Calculated properties

Task: estimate the SCAN result for Ti<sub>8</sub>C<sub>2</sub>N<sub>3</sub> (space group C2/m) (+1.5% (001) biaxial strain).
Answer: near-Fermi-level density of states (DOS, window half-width ≈ 0.4 eV) 0.521 states/eV per atom

Q: What does AM05 give for MnGe (space group P6/mmm) (spins ferromagnetic)?
A: The near-Fermi-level density of states (DOS, window half-width ≈ 0.4 eV) is 0.734 states/eV per atom, the spin polarisation of the electronic states near the Fermi level is 13.72 % and the max. atomic spin moment m<sub>s</sub> is 2.028 Bohr magnetons.
Experimentally, MnGe (B20 cubic, P213) has an ordered moment of 1.83 μB (for Mn, 10 K, neutron powder diffraction).